Computed values

1. Zr2InC MAX phase: PBE0 C33 242 GPa, C44 81.3 GPa, C66 102 GPa
2. cubic tin telluride: r2SCAN+D3 C33 136 GPa, C44 18.4 GPa, C66 18.4 GPa; vs expt.: C44 = 11.72 GPa (298 K)
3. ScF3 (Pm-3m): revPBE+D3 C33 230 GPa, C44 18.0 GPa, C66 18.0 GPa
4. helvine (Be3Mn4Si3O12S): r2SCANh C33 176 GPa, C44 56.0 GPa, C66 56.0 GPa
5. C49 zirconium disilicide: vdW-DF3-opt2 C33 282 GPa, C44 107 GPa, C66 110 GPa
6. rock-salt LiBr (Fm-3m): rev-vdW-DF2 C33 49.5 GPa, C44 20.3 GPa, C66 20.3 GPa; vs expt.: C44 = 19.3 GPa (NaCl structure, single crystal, 298 K, adiabatic, ultrasonic)
7. half-Heusler niobium iron antimonide: optB88-vdW C33 309 GPa, C44 63.0 GPa, C66 63.0 GPa
8. Mg10Si3O14(OH)4 (Pnn2): LAK C33 299 GPa, C44 93.7 GPa, C66 93.5 GPa
9. zirconium tin carbide MAX phase: r2SCAN+D4 C33 251 GPa, C44 97.7 GPa, C66 87.4 GPa
10. O'3-sodium nickel oxide: DFT-LDA C33 214 GPa, C44 74.8 GPa, C66 83.6 GPa
11. D03 Fe3Ga: optB88-vdW C33 186 GPa, C44 128 GPa, C66 128 GPa
12. bunsenite (nickel oxide): r2SCAN+D4 C33 414 GPa, C44 81.7 GPa, C66 81.7 GPa; vs expt.: C44 = 109.5 GPa (single crystal, 300 K, smoothed values from one set of single-crystal measurements)